DFT results

formula  space group  system  method  remark  result  experiment
hexagonal MoTe2  -  uniaxial [11-20] strain of +0.5%  hybrid DFT (HSE06)  -  calculated electronic band gap 1.19 eV  unstrained MoTe2 (2H, P63/mmc): band gap = 0.88 eV (300 K, infrared measurement at ambient conditions)
cesium potassium selenide CsKSe  P4/nmm, tetragonal  -  DFT (r2SCAN)  -  ΔE_f -1.30 eV atom⁻¹  -
L10 FePt  P4/mmm  +3% uniaxial strain along [100], other dimensions held  r2SCAN-L  -  magnetic moment 1.70 μB/atom  unstrained FePt (P4/mmm): net moment = 1.7 μB/atom
Sr-Mg-Ga compound Sr2MgGa7  C222, orthorhombic  -  PET-MAD-S 1.6 (machine-learned potential)  doubtful: the cell and its end members may not have kept one structure  formation energy referenced to the I4/mmm phases of SrGa4 and SrMg4 -58.86 meV atom⁻¹  -